ScLaO3 (P3m1)
functional: PET-OMAD-S (machine-learned potential)
remark: doubtful: it relaxed to a cell whose proportions differ from the given one's by over 8%
V/N: 13.8 Å³ per atom
expt.: ScLaO3 (Pnma): volume 13.31 Å³/atom (diffraction)

V2YDyO8 (I-4), constrained to the YInV2O8 lattice
functional: r2SCAN0
net spin moment: 0.42 Bohr magnetons per atom

Pb2SbTaO6 (P4/mmm), constrained to the Ba2SbTaO6 lattice
functional: PBE
N(E) within ~0.2 eV of EF: 0.161 states/eV per atom

ε-InSe
functional: LDA
remark: doubtful: it includes the strain energy of another functional's geometry
enthalpy of formation: -0.46 eV atom⁻¹
expt.: InSe (rhombohedral, R3m): formation enthalpy -118 kJ/mol (298 K)

TiNbSr2O6 (P4/mmm), under biaxial strain of -0.5% in the (001) plane
functional: PET-OMat-S (machine-learned potential)
V/N: 12.9 Å³ per atom

Hf3ZrO8 (Pmm2), +1.5% biaxial strain in the (100) plane
functional: PBEsol
remark: doubtful
conduction-band effective mass: 1.15 m_0

H2CdGeO4 (Pm), -3% biaxial strain in the (001) plane
functional: HSE06@PBE
calculated min. direct gap: 3.300 eV

AgSbSeTe (P3m1), under biaxial strain of -1% in the (0001) plane
functional: MACE-MPA-0 (machine-learned potential)
E_strain: 1.180 meV per atom
average in-plane stress (tensile positive): -0.702 GPa

InTi (P4/mmm), +0.75% axial strain in the [100] direction
functional: PBEsol
V/N: 18.4 Å³ per atom

CuY2NaS4 (Cmcm), +0.75% axial strain in the [001] direction
functional: PBE
calculated energy band gap: 0.89 eV

HfSiC2 (R3m)
functional: PBEsol
remark: doubtful
harmonic mean of the directional hole effective masses: 1.118 m_0

InAlPAs (P3m1), +1% biaxial strain in the (0001) plane
functional: LDA (VWN)
calculated energy band gap: 0.99 eV

Ga5Mn3V3 (P6_3/mmc)
functional: PBE
V/N: 14.4 Å³ per atom

cubic ZrSrO3, under biaxial strain of +1% in the (111) plane
functional: PBE
conduction-band effective mass: 0.51 m_0

In2CdSe2Te2 (C2), -1.5% axial strain in the [100] direction
functional: LDA
harmonic mean of the directional hole effective masses: 0.117 m_0
E_strain: 1.338 meV per atom
uniaxial normal stress (compression negative): -0.925 GPa

spinel Ga2ZnO4
functional: SevenNet-l3i5 (machine-learned potential)
enthalpy of formation: -1.78 eV atom⁻¹